First-principles data

In experiments on bulk Cu2S (phase not stated), the band gap is 1.2 eV. According to hybrid DFT (HSE06), the (001) surface of Cu2S (P43212) (5.2 Å film) has a theoretical bandgap energy of 2.24 eV. According to hybrid DFT (HSE06), Al2CO (P-6m2) has a theoretical bandgap energy of 2.97 eV. At the DFT (PBEsol) level, orthorhombic Sr2Ca2SiGe (Pmn21) shows a theoretical bandgap energy of 0.38 eV. At the DFT (PBE) level, the trigonal Ga2AlSb3 (11-20) surface (P3m1) (6.6 Å slab) (remark: doubtful: the gap is so narrow that the bands may be crossed or inverted) shows a theoretical bandgap energy of 0.10 eV. According to HSE06@PBE, the (11-20) surface of Li4NCl (R-3m) (7.2 Å film) has a theoretical bandgap energy of 2.49 eV. In the lab, bulk YN (Fm-3m) shows a band gap of 1.5 eV. According to HSE06@PBE, the rock-salt YN (001) surface (7.4 Å slab) has a theoretical bandgap energy of 1.49 eV. As measured, bulk ZnO (wurtzite, P63mc) has a band gap of 3.2 eV. According to HSEsol, the wurtzite ZnO (10-10) surface (11.2 Å slab) has a theoretical bandgap energy of 2.42 eV. In experiments on HfTiO4 (orthorhombic, Pbcn), the optical gap is 3.42 eV (film, annealed, indirect allowed transition, XPS Hf:Ti 0.38:0.62, optical absorption). According to SCAN, the monoclinic HfTiO4 (010) surface (P21/m) (7.3 Å slab) (remark: doubtful: the cells may differ in a second way, such as a distortion that only some of them made, so their differences needn't come from the stated change) has a theoretical bandgap energy of 3.82 eV. According to HSEsol, a (001) surface slab of BaAgO2 (thickness ≈ 9 Å, indices referred to the ordered cell, Rb substituted for the outermost Ba) has a theoretical bandgap energy of 0.00 eV. As measured, bulk NiAl (CsCl structure, Pm-3m) has a band gap of 0 eV (metallic, no gap). At the DFT (PBEsol) level, the monoclinic NiAl (100) surface (C2/m) (21.4 Å slab) shows a theoretical bandgap energy of 0.00 eV. According to hybrid DFT (HSE06), the trigonal CdHgSTe (11-20) surface (P3m1) (6.6 Å slab) has a theoretical bandgap energy of 2.16 eV. Measurements on bulk ZnGeN2 (Pna21) find a band gap of 3.2 eV. According to DFT (LDA), the rhombohedral ZnGeN2 (10-10) surface (R-3m) (4.3 Å slab) has a theoretical bandgap energy of 0.00 eV. According to DFT (PBEsol), Fe2CoPd (Pmma) has a theoretical bandgap energy of 0.00 eV. At the DFT (PBE) level, the tetragonal CuO (101) surface (P42/mmc) (7.6 Å slab) shows a theoretical bandgap energy of 0.00 eV. As measured, bulk RbBr (Fm-3m) has a band gap of 7.7 eV (single crystal). At the DFT (PBE) level, the rock-salt RbBr (001) surface (Fm-3m) (13.6 Å slab) shows a theoretical bandgap energy of 4.18 eV. According to DFT (PBEsol), the trigonal InGaNAs (11-20) surface (P3m1) (3.7 Å slab) has a theoretical bandgap energy of 1.38 eV. Experiment gives bulk Si (Ia-3) a band gap of 0.03 eV (far-infrared transmission). According to hybrid DFT (HSE06), the cubic Si (110) surface (Ia-3) (hydrogen-terminated film, 7.0 Å thick) has a theoretical bandgap energy of 1.80 eV. At the DFT (PBE) level, the (11-20) surface of LaYO3 (P-3m1) (5.6 Å film) shows a theoretical bandgap energy of 2.78 eV. According to DFT (r2SCAN), the monoclinic HfNbN2 (010) surface (C2/m) (6.1 Å slab) has a theoretical bandgap energy of 0.00 eV. At the HSE06@PBE level, orthorhombic MgCdZn2O4 (Amm2) shows a theoretical bandgap energy of 2.29 eV. When LiTaO3 (R3c) is measured, the band gap is 4.7 eV. According to GW (G₀W₀@PBE), ferroelectric LiTaO3 has a theoretical bandgap energy of 5.21 eV. According to B3LYP, orthorhombic Ag4SeSO8 (F222) has a theoretical bandgap energy of 2.71 eV. In the lab, bulk In2O3 (rhombohedral (corundum-type), from the matched diffraction card and hexagonal indexing, R-3c) shows an optical gap of 3.08 eV (powder, UV-visible absorption). At the PBE+D3(BJ) level, the rhombohedral In2O3 (0001) surface (7.4 Å slab) shows a theoretical bandgap energy of 1.50 eV. According to HSE06@PBE, a freestanding sheet of Al2SeS has a theoretical bandgap energy of 2.80 eV.